Simulation summary

[r2SCAN+D3(BJ)] SO2 (P1), at 0.5 GPa: volume = 17 Å³/atom [experimental value: SO2 (Aea2) at ambient pressure: volume = 18.45 Å³/atom (143 K, diffraction)]